* tetragonal Sc3InN4 (space group I4/mmm, No. 139), neutral Sc-site vacancy (V_Sc) (site 1 of 2), 32-atom supercell, referenced to the pure elements: DFT (r2SCAN) (remark: doubtful: it includes the strain energy of another functional's geometry) defect formation energy 9.82 eV
* orthorhombic Hf3Ti3N4O6 (space group Amm2, No. 38), substitutional P on the O site (P_O) (next to 1 Hf and 2 Ti), 1 out of 18: DFT (r2SCAN) lattice constant a 10.19 Å, unit-cell edge length b 3.930 Å, length of lattice vector c 10.32 Å, change in average atomic volume 1.462 %
* 2H-vanadium disulfide (space group P6_3/mmc, No. 194), 2D sheet, 1-layer: DFT (LDA) workfunction 6.12 eV
* (001)-oriented tetragonal Fe4Ni surface (space group I4/mmm, No. 139), 21.3 Å thick film: revPBE (remark: doubtful: it includes the strain energy of another functional's geometry) surface energy 2.57 J m-2
* (110)-oriented orthorhombic RuIrNiCu surface (space group Pmm2, No. 25), 6.5 Å thick film: DFT (PBE) mean density of states in a window of roughly ±0.2 eV centred on EF 1.246 states/eV per atom
* (100)-oriented orthorhombic MgZnO2 surface (space group Cmmm, No. 65), 3.9 Å thick film: DFT (PBEsol) average distance from each atom to its closest neighbor 1.913 Å, film thickness (nucleus to nucleus) 2.709 Å, shortest nearest-neighbor distance 1.901 Å
* ZrPtSi2 (space group Pmc21), (010) surface, 13.9 Å film: DFT (PBEsol) mean density of states in a window of roughly ±0.2 eV centred on EF 0.668 states/eV per atom
* monoclinic ZrO2 (space group P21/c), (010) surface, 10.5 Å film: DFT (LDA) calculated direct band gap 2.152 eV; vs experiment: bulk ZrO2 (monoclinic, P21/c): smallest direct gap = 5.3 eV (electron energy loss spectroscopy)
* hexagonal indium (In) (space group P6_3/mmc, No. 194), (0001) surface, 8.3 Å thick film: r²SCAN+rVV10 workfunction 4.00 eV; vs experiment: In (I4/mmm): work function = 4.1 eV (approximate)
* trigonal Ta3NbS7Se (space group P3m1, No. 156), neutral S-site vacancy (V_S) (site 7 of 7), 36 atoms/cell: optB86b-vdW (remark: doubtful) mean density of states in a window of roughly ±0.4 eV centred on EF 0.595 states/eV per atom
* tetragonal TaNbSe8 (space group P422, No. 89): DFT (LDA) total density of states (TDOS) at EF 0.258 states/eV per atom
* CuPt-ordered In2AsSb (space group R3m), (11-20) surface, 8.9 Å film: PBEsol+D3(BJ) ionization potential (IP) 4.76 eV